Simulation summary

Within rev-vdW-DF2, MoPd6Al (space group #123) is found to have a mean density of states in a window of roughly ±0.2 eV centred on E_F of 0.687 states/eV per atom, a spin polarization around the Fermi energy of 22.57 % and a largest single-site spin moment (m_max) of 0.558 Bohr magnetons.
Within LDA, Zr3Ti3Te4 (space group Amm2) (+1% uniaxial strain along [100]) is found to have a ΔE vs. the undeformed cell of 1.183 meV atom⁻¹ and a longitudinal stress in uniaxial tension (+) or compression (−) of 1.673 GPa.
In3Ga2Al2P7 (space group R3m) was studied in PBEsol (remark: doubtful), where its one-third of the trace of the high-frequency dielectric tensor equals 10.22, its direction-averaged lattice contribution to the thermal conductivity at room temperature equals 27.80 W/mK, its phonon thermal conductivity κ_ph in the plane normal to c at room temperature equals 33.20 W/mK, its κ_L,c(300 K) equals 16.99 W/mK, its average lattice thermal conductivity of the isotopically pure crystal at room temperature equals 28.23 W/mK and its mean long-wavelength refractive index equals 3.197.
Rb4SSe (space group P4/mmm) was studied in PBEsol, where its E_f equals -1.0 eV/atom.
Within PET-OMAD-S (machine-learned potential), LaPtIn3 (space group #107) (remark: doubtful: it relaxed to a cell whose proportions differ from the given one's by over 8%) is found to have a compression modulus of 72 GPa.
dicopper oxide (Cu2O) (space group #225) was studied in optB88-vdW, where its cell volume per atom equals 11 Å^3/atom. Measurements on Cu2O (Pn-3m) find a volume of 12.97 Å³/atom (diffraction).
Within r²SCAN, ordered Ga2.5Al0.5NP2 (space group #156) is found to have a ρ of 4.240 g/cm3, a mean nearest-neighbour (NN) spacing of 2.164 Å, an a of 3.649 Å, a c of 17.92 Å and a ⟨d_NN⟩ (P site, 4-fold coordination) of 2.303 Å.
Within PBEsol+D3(BJ), Mg2CdN2 (space group I4/mmm) is found to have a mean density of states in a window of roughly ±0.2 eV centred on E_F of 0.251 states/eV per atom.